Computed values

[SevenNet-0+D3(BJ) (machine-learned potential)] trigonal ordered CuIn0.5Al0.5O2 (P-3m1), -1.6% biaxial strain in the (0001) plane: mean atomic volume = 11.5 Å³ per atom
[PBEsol] FeMn2Ni (P4/mmm), on the lattice of FePt2Ni (remark: doubtful): net magnetic moment μ = 2.29 μB per atom
[r²SCAN] alpha-Fe2O3 (R-3c), +4.5% biaxial strain in the (0001) plane: mean atomic volume = 10.6 Å³ per atom [expt.: unstrained Fe2O3 (R-3c): volume = 10.09 Å³/atom (diffraction)]
[rVV10] monoclinic ordered Sn0.5Ge0.5STe (Pm): average DOS within approximately ±0.2 eV of the Fermi level = 0.370 states/eV per atom
[PBEsol] cubic PdCd3 (Pm-3m), -1.5% uniaxial strain along [001]: D_calc = 10.24 g/cm^3, average nearest-neighbor distance = 2.931 angstrom, shortest Pd–neighbor distance in the first coordination shell = 2.931 angstrom, maximum distance from Pd to its first-shell neighbors = 2.963 angstrom, average lateral strain = 0.698 %
[PBEsol] orthorhombic CrNb2CN2 (Immm), +3.6% biaxial strain in the (001) plane: unit cell dimension a = 3.174 angstrom, b-axis length = 4.437 angstrom, unit cell dimension c = 8.953 angstrom, D_calc = 7.318 g/cm^3, average nearest-neighbor distance = 2.134 angstrom, shortest N–neighbor distance in the first coordination shell = 2.113 angstrom
[PBE+D3(BJ)] monoclinic AuAlCl4 (C2/m): formation energy from the elements = -1.00 eV per atom
[PBEsol] trigonal LaLuO3 (P3m1) (remark: doubtful): hole eff. mass (directional harmonic avg.) = 1.087 m_e
[PBE0@PBE] smithsonite (ZnCO3) (R-3c), +1.6% biaxial strain in the (0001) plane, other dimensions held: computed minimum direct band gap = 7.495 eV
[r2SCAN+rVV10] monoclinic ZrSnS4 (P2/m) (remark: doubtful: it includes the strain energy of another functional's geometry): formation energy from the elements = -1.15 eV per atom
[PBE] MnFePtNi5 (Pmm2), on the lattice of MnFeCoNi5: average DOS within approximately ±0.2 eV of the Fermi level = 0.805 states/eV per atom, DOS spin polarization near E_F = -16.75 %, largest single-site spin moment (m_max) = 3.114 μ_B
[GW (G0W0 from PBE)] monoclinic ordered Hf0.5Zr0.5O2 (Pc), +2.4% uniaxial strain along [010]: computed minimum direct band gap = 5.807 eV
[EAM (force field)] monoclinic CoPd2Au2Cu (Pm): bulk elastic modulus = 171 GPa
[PBEsol] GaAlN2 (P3m1), +1% biaxial strain in the (0001) plane, other dimensions held: ΔE vs. the undeformed cell = 3.179 meV per atom, ⟨σ_∥⟩ (tension positive) = 4.749 GPa
[revPBE] CsCl-type RuSi (Pm-3m) (remark: doubtful): average DOS within approximately ±0.2 eV of the Fermi level = 0.125 states/eV per atom
[PET-OMat-S (machine-learned potential)] trigonal RhCuAl (P3m1): C44 = 50.30 GPa, ν_VRH = 0.322, speed of sound (longitudinal, polycrystalline) = 5.388 km s⁻¹, transverse acoustic velocity v_T in polycrystalline form = 2.760 km s⁻¹, Debye temperature from elastic constants = 384.5 K
[PW91] trigonal LaScO3 (P3m1) (remark: without LO-TO splitting): highest-frequency Γ mode without LO–TO splitting = 568 cm⁻¹
[PET-MAD-S 1.6 (machine-learned potential)] K (Im-3m): mean atomic volume = 75.4 Å³ per atom [expt.: volume = 72.23 Å³/atom (78 K, diffraction)]
[PET-MAD-S 1.6 (machine-learned potential)] tetragonal SrSiN2 (P4/nmm): formation energy from the elements = -1.11 eV per atom
[PBEsol] monoclinic ordered Hf0.5Zr0.25Ti0.25O2 (Cm), at 4 GPa: mean atomic volume = 13.1 Å³ per atom
[r²SCAN] delta-TiCu (P4/mmm), +3.6% uniaxial strain along [100], other dimensions held: softest optical mode frequency at q = 0 (negative if unstable) = 193.2 cm⁻¹
[PBEsol] MnTaNbO6 (P42nm): m_e* = 1.43 m_e
[PBE] trigonal Ag9InSnBi (P3m1): unit cell dimension a = 6.080 angstrom, unit cell dimension c = 7.455 angstrom, D_calc = 9.832 g/cm^3, average nearest-neighbor distance = 2.990 angstrom
[PBE+D3(BJ)] WMoS4 (R3m), +3% uniaxial strain along [1-100]: hole eff. mass (directional harmonic avg.) = 0.605 m_e, ΔE vs. the undeformed cell = 10.15 meV per atom, tension-positive uniaxial stress = 6.294 GPa